Compound & Case & Theory & Remark & Result & measured \\
\hline
zinc-blende ZnSe & at a pressure of 2 GPa & GW (G0W0@PBE) & - & calculated band gap 2.53 eV & ZnSe (F-43m) at ambient pressure: band gap = 2.7 eV (bulk) \\
cubic BaF₂ & - & DFT-PBEsol & without LO-TO splitting & highest zone-center phonon frequency 243 cm⁻¹ & highest zone-centre phonon = 240.9 cm⁻¹ (fluorite, single crystal, 300 K, Raman spectroscopy) \\